Simulation summary

With PBE, we obtain for Mg2GeO4 (space group #164) ((0001) plane strained biaxially by -1%) (remark: without LO-TO splitting) a top optical phonon of 752 cm-1. Experimentally, unstrained Mg2GeO4 (Fd-3m) has a highest zone-centre phonon of 777 cm⁻¹ (powder, Raman).
Calculations on ordered RbTa0.5Nb0.5O3 (space group #6) with MACE-MPA-0 (machine-learned potential) (remark: doubtful: it relaxed to a cell whose proportions differ from the given one's by over 8%; without LO-TO splitting) yield a top optical phonon of 840 cm-1.